Computed values

Mn(SeO3)2 (space group P21/c) by r2SCAN+U => V/N 14.0 Å3/atom
CaTaN2 (space group R-3m, no. 166) by isotropic Eliashberg theory in r2SCAN => superconducting critical temperature Tc (isotropic Migdal–Eliashberg, r2SCAN) 16.0 K
TbCo4B (space group P6/mmm, no. 191) by DFT (r2SCAN) => V/N 12.3 Å3/atom
Bi2SnTe4 (space group R-3m, no. 166), temperature: 600, bands: hse06 by Boltzmann transport at a constant relaxation time (r2SCAN's bands fitted to HSE06's, with spin-orbit coupling) => undoped Seebeck coefficient at 600 K 107 uV/K
Hf6In2N (space group Fm-3m, no. 225) by DFT (r2SCAN) => total magnetic moment per atom 0.00 μB/atom
Ba4Rh3C5 (space group C2/m) by r2SCAN, from the optical spectrum => free-carrier plasma frequency ωp 1.96 eV
half-Heusler hafnium nickel tin (space group F-43m, no. 216) by DFT (r2SCAN) => V/N 18.7 Å3/atom; vs experimental value: volume 18.76 Å³/atom (diffraction)
Sr2CoO3 (space group Immm, no. 71) by DFT (r2SCAN) => E_f -2.39 eV/atom
Cu3FeS4 (space group I-42m, no. 121) by DFT (r2SCAN) => V/N 17.6 Å3/atom
Sc4SeS5 (space group C2/m) by TASK => theoretical bandgap energy 0.94 eV
BeCdPb2As4 (space group I-42m, no. 121) by Boltzmann equation in r2SCAN+rVV10 (remark: without scattering by electrons; metallic, and in good metals electrons carry most of the heat; the lattice part leaves out scattering by electrons, so may be too high) => lattice thermal conductivity anisotropy ratio κ_max/κ_min at 300 K (BTE, r2SCAN) 1.15, 300 K lattice thermal conductivity (LTC) in the lowest-κ direction from r2SCAN Boltzmann transport calculations 8.79 W/(m·K), mean phonon thermal conductivity κph at 300 K calculated using r2SCAN with van der Waals corrections 9.6 W/(m·K)
InTaSe2 (space group P-6m2, no. 187), (0001) slab by r2SCAN+rVV10 => E_surf 0.38 J/m2
Zr4BN3 (space group Pm-3m, no. 221) by anisotropic Eliashberg theory in r2SCAN => anisotropic Eliashberg Tc (r2SCAN) 5.6 K
GaCrO3 (space group C2/c, no. 15) by r2SCAN+U => exothermicity of the reaction with ice 0.22 eV per molecule
Y6SbP4 (space group Cmcm) by r2SCAN, for the best-conducting or the mean polarisation (remark: above a zero of ε1 at 0.99 eV that is too damped to count) => lowest plasmon energy for the most conductive or the average polarisation 15.93 eV
GdSbTe3 (space group Pnma, no. 62), temperature: 300 by r2SCAN+rVV10 => four-phonon contribution to the total scattering rate of heat-carrying phonons at 300 K (BTE, r2SCAN) 7.0 %, Λ at κ_cum/κL = 0.5 (r2SCAN phonon BTE, 300 K) 14.8 nm
tricalcium aluminate (Ca3Al2O6) (space group I4/mmm, no. 139) by DFT (r2SCAN) => a-axis lattice thermal conductivity at 600 K (r2SCAN, phonon BTE) 4.84 W/(m·K), component of the lattice thermal conductivity tensor along b at 600 K (DFT-r2SCAN, BTE) 4.84 W/(m·K), κL along c at 600 K (r2SCAN-BTE) 2.67 W/(m·K), Λ at κ_cum/κL = 0.5 (r2SCAN phonon BTE, 600 K) 1.9 nm, lattice contribution to the thermal conductivity at 600 K (directional average, single isotope per element, r2SCAN + BTE) 4.12 W/(m·K), four-phonon contribution to the total scattering rate of heat-carrying phonons at 600 K (BTE, r2SCAN) 19.0 %
Bi2CuFeO6 (space group R3, no. 146) by HSE06, on the structure from r2SCAN+U, of the electrons alone, at long wavelengths => refractive index anisotropy (Δn) 0.122, index of refraction (n) 3.046
LiBi (space group P4/mmm) by DFT (LDA) => compression modulus 42 GPa
CeCu2Zn3 (space group P6/mmm, no. 191), (10-11) slab by DFT (r2SCAN) => E_vac − EF 3.97 eV
Hg2SiF5 (space group P2_1/m, no. 11) by r2SCAN+rVV10 => spin polarization of the current (negative for minority spin) 0.00 %, rms Fermi velocity 11.89 10⁵ m/s, lowest intraband plasma frequency over all polarization directions 0.17 eV, ρλ product 49.3 10⁻¹⁶ Ω m², minimum ρλ over the transport axes 16.5 10⁻¹⁶ Ω m², ħω_p,a 0.20 eV
ZnGeAsP (space group I2_12_12_1, no. 24), temperature: 900, bands: hse06, doping: 19 by Boltzmann transport at a constant relaxation time (r2SCAN's bands fitted to HSE06's, with spin-orbit coupling) => Seebeck coefficient at 900 K and a hole concentration of 10¹⁹ cm⁻³ in the constant relaxation time approximation 444 uV/K, m*_cond (10¹⁹ holes/cm³, 900 K) 0.46 m_0, Nv*K* for 10¹⁹ holes/cm³ at T = 900 K 3.5, power factor S²σ at optimal hole doping at 900 K for a relaxation time of 10 fs 66.7 μW/(cm K²), doping-optimized p-type power factor along the most favorable axis at 900 K for a 10 fs scattering time 68.6 μW/(cm K²), best-to-worst-axis S²σ ratio at 900 K, at the hole concentration that maximizes the best-axis S²σ 1.1
Heusler ScNi2Al, (110) slab, spin-restricted by r2SCAN+rVV10 => E_vac − EF 4.02 eV
beta-diniobium nitride by DFT (r2SCAN) => E_f -1.06 eV/atom; vs experimental value: formation enthalpy -255.6 kJ/mol (298.15 K, combustion bomb calorimetry)